Calculated properties

Compound	Functional	Mean atomic volume [Å³ per atom]	measured
rocksalt ScSb	DFT (PBE)	25.4	volume 25.14 Å³/atom (diffraction)